Calculated properties

Zn₃PtGa₄ (space group P4/mmm, tetragonal)
functional: optB88-vdW
calculated electronic band gap: 0.00 eV

Sc3RhNi2 (space group P4/mmm)
functional: HSE12s
calculated electronic band gap: 0.00 eV

In₄AlGaP₂As₄ (space group Cm, monoclinic)
functional: r²SCAN0
calculated electronic band gap: 1.71 eV

Bi2O2S (space group P-3m1), +2% biaxial strain in the (0001) plane, other dimensions held
functional: AM05
calculated electronic band gap: 1.62 eV

HfPbO4 (space group Pmmm), on the lattice of HfSnO4
functional: HSE06
calculated electronic band gap: 2.52 eV

MgPb₃Ga₄O₁₀ (space group P1, triclinic)
functional: CAM-B3LYP
calculated electronic band gap: 6.93 eV

Nb₂MoCo (space group P4/mmm, tetragonal)
functional: HSE06
calculated electronic band gap: 0.00 eV

YInGa₂N₄ (space group I4̄, tetragonal), -3.6% biaxial strain in the (001) plane
functional: PBEsol
calculated electronic band gap: 1.44 eV

HfVInC (space group P-3m1), on the lattice of TiVInC
functional: r²SCAN+D3(BJ)
calculated electronic band gap: 0.00 eV

AlSiCN (space group P3m1), -2.4% uniaxial strain along [11-20], other dimensions held
functional: DD-r²SCANH
calculated electronic band gap: 4.70 eV

ordered Cd₀.₂₅Zn₀.₇₅Se (space group Pmm2, orthorhombic)
functional: sX-LDA
calculated electronic band gap: 1.89 eV
observed: Cd0.25Zn0.75Se (alloy, F-43m): band gap = 2.46 eV (film, 15 K, photoluminescence)

LiC2O2 (space group C2/m), +2% biaxial strain in the (010) plane
functional: HSE06
calculated electronic band gap: 3.82 eV